When the (001) surface of Rh5Ni4 (I4/mmm) (7.3 Å film) is calculated with PBEsol (remark: doubtful), the magnetic moment is 0.35 Bohr magnetons per atom. When CaNi2O5 (Pmmn) is calculated with N12, the magnetic moment is 0.22 Bohr magnetons per atom. When MnFe2Co3 (Cmmm) is calculated with HSE06, the magnetic moment is 2.52 Bohr magnetons per atom. We ran r2SCAN on the (110) surface of YbVO4 (I41/amd) (9.9 Å film) (remark: 4f moments left out) and found that its magnetic moment is 0.00 Bohr magnetons per atom. When FeRh2Sn (I4/mmm) is calculated with HSE06, the magnetic moment is 1.06 Bohr magnetons per atom. In the lab, FeRh2Sn (I4/mmm) shows a saturation moment per atom of 0.925 μB. We ran LDA on the (100) surface of UNi2P2 (I4/mmm) (5.6 Å film) (remark: doubtful) and found that its magnetic moment is 0.40 Bohr magnetons per atom. We ran HSE06 on the (0 0 1) cotunnite-type MnF₂ surface (13.7 Å thick film) (remark: not the ground state) and found that its magnetic moment is 1.67 Bohr magnetons per atom. We ran r2SCAN on the (001) surface of UBi2 (P4/nmm) (8.8 Å film) (remark: not the ground state) and found that its magnetic moment is 0.80 Bohr magnetons per atom. When Ta2VFe (P4/mmm) is calculated with LDA, the magnetic moment is 0.00 Bohr magnetons per atom. We ran PBEsol on the (0 1 0) monoclinic CoCu₅Al₄ surface (C2/m) (5.9 Å thick film) and found that its magnetic moment is 0.05 Bohr magnetons per atom. We ran r2SCAN on CuCo3Al2 (P4/mmm) and found that its magnetic moment is 0.29 Bohr magnetons per atom. We ran v2-sregTM on orthorhombic Fe₅Ir₇ (Cmmm) (remark: not the ground state) and found that its magnetic moment is 1.12 Bohr magnetons per atom. We ran BLYP on the (100) surface of SrMnSb2 (P4/nmm) (8.7 Å film) (remark: not the ground state) and found that its magnetic moment is 0.62 Bohr magnetons per atom. We ran r2SCAN on a (101)-oriented slab of Co₂PtNi₂Al₅ (roughly 8 angstroms thick, using the ordered phase's crystallographic axes, outermost aluminum atoms replaced by silicon) and found that its magnetic moment is 0.23 Bohr magnetons per atom. We ran HSE06 on Mn2Au4Pd3 (C2/m) (remark: not the ground state) and found that its magnetic moment is 1.04 Bohr magnetons per atom. We ran HSE06 on the (0 0 1) cubic LaFeF₆ surface (Fm3̄m) (8.5 Å thick film) and found that its magnetic moment is 0.62 Bohr magnetons per atom. We ran r2SCAN+rVV10 on the (3 1 1) L12 TiCo₃ surface (5.3 Å thick film) (remark: doubtful) and found that its magnetic moment is 0.92 Bohr magnetons per atom. When monoclinic Pt₄NiCu₅ (C2/m) is calculated with HSE06, the magnetic moment is 0.17 Bohr magnetons per atom. When a 2D slab of monoclinic VTeSe₄ (C2/m) (thickness of 2 layers) is calculated with LDA, the magnetic moment is 0.17 Bohr magnetons per atom. We ran PBEsol on a (110)-oriented slab of Ti₃W₂Zn (roughly 9 Å in thickness, outermost Ti sites occupied by V) and found that its magnetic moment is 0.09 Bohr magnetons per atom. When the (1 1 0) tetragonal MnCo₄ surface (I4/m) (3.9 Å thick film) is calculated with HSE06, the magnetic moment is 2.46 Bohr magnetons per atom. When cubic Cs₂NaTiF₆ (Fm3̄m) is calculated with LDA, the magnetic moment is 0.10 Bohr magnetons per atom. When the (10-11) surface of Co4Pd (R-3m) (8.8 Å film) is calculated with HSE06 (remark: doubtful: the cells may be in different spin or electronic states, so their differences needn't come from the stated change), the magnetic moment is 1.65 Bohr magnetons per atom. We ran r2SCAN on the (101̄0) hexagonal UHg₂ surface (P6/mmm) (13.2 Å thick film) and found that its magnetic moment is 1.25 Bohr magnetons per atom. We ran PBEsol on the (1 0 0) orthorhombic CoNi surface (Pnma) (8.5 Å thick film) and found that its magnetic moment is 1.21 Bohr magnetons per atom. When the (1 1 0) MnCu₂Al Heusler alloy surface (Fm3̄m) (6.2 Å thick film) is calculated with LDA, the magnetic moment is 0.94 Bohr magnetons per atom. We ran vdW-DF on VSn2S5Se (Cm) and found that its magnetic moment is 0.11 Bohr magnetons per atom. We ran HSE06 on a (0001)-oriented slab of CoCu₄ (slab thickness ca. 10 Å, Miller indices {111} referred to the underlying cubic lattice) and found that its magnetic moment is 0.40 Bohr magnetons per atom. We ran PBEsol on the (0 0 1) tetragonal Ti₄CrN₅ surface (I4/mmm) (10.4 Å thick film) (remark: not the ground state) and found that its magnetic moment is 0.19 Bohr magnetons per atom. When tetragonal SmPt₂Ge₂ (P4/nmm) is calculated with PBEsol, the magnetic moment is 1.15 Bohr magnetons per atom. We ran PBEsol on U2N2Te (I4/mmm) and found that its magnetic moment is 0.80 Bohr magnetons per atom. We ran LDA on monoclinic Cs₄IrO₄ (C2/m) and found that its magnetic moment is 0.33 Bohr magnetons per atom.